First-principles data

We ran HSE06 on ordered ScTe0.5S0.5 in R3m ((11-20)-plane biaxial strain: -2%) (remark: doubtful: the average over energy may be far from the value at the Fermi level itself, and can even change the other way) and found that its N(E) within ~0.2 eV of E_F is 0.126 states/eV per atom.

When La2TiNbGe2 in P-4m2 ((001)-plane biaxial strain: -1%) is calculated with PBEsol, the N(E) within ~0.2 eV of E_F is 1.026 states/eV per atom, the E(ε) − E(0) is 1.545 meV atom⁻¹ and the average in-plane normal stress (+ tensile, − compressive) is -1.339 GPa.

We ran LDA on D019 Fe3Sn in P63/mmc and found that its N(E) within ~0.2 eV of E_F is 0.740 states/eV per atom, its spin polarization near the Fermi level is -9.09 % and its maximum atom-resolved spin moment is 2.232 Bohr magnetons. As measured, it has an ordered moment of 2.27 μB (single crystal, for Fe, 2 K, SQUID saturation magnetisation per Fe).

When BaP2 in I41/amd is calculated with HSE06 (remark: doubtful), the N(E) within ~0.2 eV of E_F is 0.223 states/eV per atom.

When Sr2LuWO6 in C2/m is calculated with HISS (remark: doubtful: the cells may be in different spin or electronic states, so their differences needn't come from the stated change), the N(E) within ~0.2 eV of E_F is 0.233 states/eV per atom.

We ran PBEsol on AgPt2Ga in I4/mmm and found that its N(E) within ~0.2 eV of E_F is 0.262 states/eV per atom, its average v_F is 9.639 10⁵ m/s, its isotropically averaged Drude plasma energy is 6.928 eV, its basal-plane Drude plasma energy ħω_p is 6.141 eV, its Drude ħω_p (c-axis component) is 8.280 eV and its ρ × λ (directional average) is 10.82 10⁻¹⁶ Ω m².

We ran r2SCAN+SOC on RuAgZn2 in Fm-3m and found that its N(E) within ~0.2 eV of E_F is 0.333 states/eV per atom and its average v_F is 5.692 10⁵ m/s.

When CaNiGeH in P4/nmm is calculated with r2SCAN, the N(E) within ~0.2 eV of E_F is 0.328 states/eV per atom.

When half-Heusler CdCuSb is calculated with LDA (VWN), the N(E) within ~0.2 eV of E_F is 0.324 states/eV per atom and the average v_F is 8.726 10⁵ m/s.

We ran r2SCAN+rVV10 on MoIr2Al in P4/mmm and found that its N(E) within ~0.2 eV of E_F is 0.271 states/eV per atom and its average v_F is 7.583 10⁵ m/s.

When SrCu2Al in P63/mmc is calculated with WC, the N(E) within ~0.2 eV of E_F is 0.463 states/eV per atom.

When Ca2CuO3 (dicalcium cuprate) in Immm is calculated with r2SCAN, the N(E) within ~0.2 eV of E_F is 0.115 states/eV per atom.

When TaWMo2P4 in Pmm2 is calculated with AM05, the N(E) within ~0.2 eV of E_F is 0.447 states/eV per atom.

We ran r2SCAN on PdAuAgCu in P4mm and found that its N(E) within ~0.2 eV of E_F is 0.285 states/eV per atom, its average v_F is 8.842 10⁵ m/s, its isotropically averaged Drude plasma energy is 6.774 eV, its basal-plane Drude plasma energy ħω_p is 6.669 eV, its Drude ħω_p (c-axis component) is 6.978 eV and its ρ × λ (directional average) is 11.21 10⁻¹⁶ Ω m².

We ran r2SCAN+rVV10+SOC on Zr2WTi3 in R-3m and found that its N(E) within ~0.2 eV of E_F is 1.605 states/eV per atom.

We ran r2SCAN on Ta2PdSb3 in P-4m2 and found that its N(E) within ~0.2 eV of E_F is 0.635 states/eV per atom.

We ran r2SCAN+SOC on SrZn2PtGe in I4mm and found that its N(E) within ~0.2 eV of E_F is 0.361 states/eV per atom.

We ran r2SCAN+D3(BJ) on Hf3S2Se3Te in P3m1 and found that its N(E) within ~0.2 eV of E_F is 0.166 states/eV per atom.

When Co2Sn2Ge in P-3m1 is calculated with optB88-vdW, the N(E) within ~0.2 eV of E_F is 0.713 states/eV per atom.

When ordered AlP0.8Sb0.2 in R3m is calculated with LDA, the N(E) within ~0.2 eV of E_F is 0.047 states/eV per atom.

When Y3Ir2CuAl3 in P-62m is calculated with LDA, the N(E) within ~0.2 eV of E_F is 0.527 states/eV per atom.

We ran r2SCAN on ordered In0.25Ga0.75As0.5Sb0.5 in R3m and found that its N(E) within ~0.2 eV of E_F is 0.023 states/eV per atom.

We ran PBEsol on SrCo2GeP in I4mm and found that its N(E) within ~0.2 eV of E_F is 0.583 states/eV per atom, its G_VRH is 47.99 GPa, its Young's modulus E in the Hill approximation is 119.9 GPa, its C11 is 187.1 GPa, its C12 is 59.20 GPa and its C13 is 66.52 GPa.

We ran SCAN on Sc6SiGeC2 in Fm-3m and found that its N(E) within ~0.2 eV of E_F is 0.452 states/eV per atom.